RuNiPt2 (P4/mmm)
functional: DFT (PBE)
electronic DOS in a window of about ±0.2 eV centered on the Fermi energy: 1.399 states/eV per atom
mean magnitude of the group velocity on the Fermi surface: 2.551 10⁵ m/s
degree of spin polarisation around EF: -24.83 %
maximum local spin moment: 0.389 μ_B

trigonal Cs4Au6S5 (P31m), +4.5% biaxial strain in the (0001) plane
functional: PBEsol+D3(BJ)
remark: doubtful: it relaxed to a cell whose proportions differ from the given one's by over 8%
volume: 28 Å3/atom
measured: unstrained Cs4Au6S5 (P31m): volume = 32.04 Å³/atom (diffraction)

rhombohedral MnO (R-3m)
functional: hybrid DFT (HSE06)
maximum local spin moment: 4.258 μ_B
measured: ordered moment = 4.7 μB (NaCl type, rhombohedrally distorted, for Mn)

tetragonal perovskite BaTiO3
functional: DFT (PBEsol)
unit-cell parameter a: 3.969 Å
c: 4.048 Å
density ρ: 6.072 g cm⁻³
nearest-neighbor distance averaged over all atoms: 2.094 Å
minimum first-shell distance around Ba: 2.786 Å
distance from barium to the furthest atom in its first coordination sphere: 2.885 Å
measured: a = 3.992, c = 4.036 Å (tetragonal perovskite, 298 K), density = 6000 kg/m³ (tetragonal)

Ba2SnTiO6 (P4/mmm), +3% uniaxial strain along [100], other dimensions held
functional: DFT (PBE)
energy difference ΔE with respect to the unstrained lattice: 8.688 meV atom⁻¹
uniaxial stress (+ tensile, − compressive): 6.649 GPa

tetragonal ordered Sn0.5Ge0.5S2 (I-4), +2.4% uniaxial strain along [100]
functional: DFT (PBEsol)
c: 9.206 Å
density ρ: 3.426 g cm⁻³
nearest-neighbor distance averaged over all atoms: 2.255 Å
minimum first-shell distance around S: 2.222 Å
distance from sulfur to the furthest atom in its first coordination sphere: 2.420 Å
mean strain normal to the load axis: -0.422 %

monoclinic ordered Ga1.5Al0.5O3 (Cm), +2% uniaxial strain along [001]
functional: DFT (PBEsol)
energy difference ΔE with respect to the unstrained lattice: 2.813 meV atom⁻¹
uniaxial stress (+ tensile, − compressive): 4.515 GPa

rhombohedral ordered Na0.5Li0.5TaO3 (R3), -3% uniaxial strain along [11-20]
functional: DFT (PBE)
volume: 11 Å3/atom

rhombohedral ordered W0.75Mo0.25O3 (R-3)
functional: DFT (PBE)
bulk modulus B0: 172 GPa

trigonal ordered HgS0.875Se0.125 (P3m1)
functional: DFT-LDA
E_f: -0.3 eV atom⁻¹

HfSnS4, sheet
functional: HSEsol
E_vac − E_CBM: 6.1 eV

tetragonal ordered Al0.5Ga0.5P (P-4m2), -1% biaxial strain in the (001) plane
functional: DFT (PBEsol)
(001) out-of-plane strain: 0.956 %